DFT results

r²SCAN run on Pd₂AuMg [P4₂/mmc, #131], +1% uniaxial strain along [110] finished: average volume per atom = 16.0 A^3/atom
PBEsol run on Y₆WO₁₂ [R-3, #148] finished: average volume per atom = 13.3 A^3/atom [experimental value: volume = 13.48 Å³/atom (diffraction)]
SevenNet-0 (machine-learned potential) run on Mg₂Ru₂O₇ [Fd-3m, #227] finished: polycrystalline shear modulus in the Voigt-Reuss-Hill approximation = 65.32 GPa, Young's modulus E in the Hill approximation = 171.3 GPa, elastic stiffness c11 = 245.5 GPa, elastic stiffness c12 = 103.8 GPa, elastic stiffness c44 = 61.87 GPa, Hill-averaged Poisson ratio = 0.311
SevenNet-l3i5 (machine-learned potential) run on BaRu₂Ge₂ [Fddd, #70], at 4.5 GPa finished: average volume per atom = 20.9 A^3/atom